First-principles data

Calculations on TaNbCu3Ru3 intermetallic (P4mm, no. 99) with PET-OMAD-S (machine-learned potential) yield a volume of 13.7 Å³/atom.
Calculations on the magnesium indium fluoride MgInF6 (Fm-3m, no. 225) with HSE06 hybrid DFT yield a volume of 16.5 Å³/atom.
Calculations on CdZn3Te4 (P-4m2) with MACE-MPA-0 (machine-learned potential) yield a volume of 31.5 Å³/atom.
With DFT (PBEsol), we obtain for B4As3P (P-43m, no. 215) a volume of 13.1 Å³/atom.
Calculations on MgNi2Al (P4/mmm) with DFT-LDA yield a volume of 12.2 Å³/atom.
Calculations on PtNiCu2 intermetallic (I-4m2, no. 119) with EAM (force field) yield a volume of 11.7 Å³/atom.
With r²SCAN+SOC, we obtain for NbPt3 intermetallic (Pm-3m, no. 221) (-0.5% biaxial strain in the (001) plane) a volume of 15.6 Å³/atom. Measurements on unstrained NbPt3 (P21/m) find a volume of 15.35 Å³/atom (diffraction).
Calculations on PdIn2 intermetallic (I4/mcm, no. 140) with DFT (PBEsol) yield a volume of 20.0 Å³/atom.
With r2SCAN meta-GGA, we obtain for Sr2CuInO3S (P4/nmm, no. 129) (+1.6% biaxial strain in the (001) plane) a volume of 16.5 Å³/atom.
With GFN1-xTB (tight binding), we obtain for the copper silver bromide Cu3AgBr4 (P-43m, no. 215) a volume of 26.1 Å³/atom.
With HISS, we obtain for WNiCu2 intermetallic (P4mm, no. 99) a volume of 12.4 Å³/atom.
With PET-OMat-S (machine-learned potential), we obtain for the magnesium zinc tin arsenide MgZnSn2As4 (Pc, no. 7) a volume of 27.5 Å³/atom.
With vdW-DF2, we obtain for the scandium gallium aluminum nitride ScGaAl2N4 (Pmm2, no. 25) (+3% biaxial strain in the (001) plane) a volume of 12.6 Å³/atom.
With GFN1-xTB (tight binding), we obtain for Ga4Al3NAs6 (R3m, no. 160) a volume of 21.4 Å³/atom.
Calculations on cubic Laves phase NbCr2 with rVV10 yield a volume of 14.1 Å³/atom. As measured, it has a volume of 14.13 Å³/atom (diffraction).
With r²SCAN+D3(BJ), we obtain for CdSn3O4 (Amm2) (+2% biaxial strain in the (001) plane) a volume of 17.3 Å³/atom.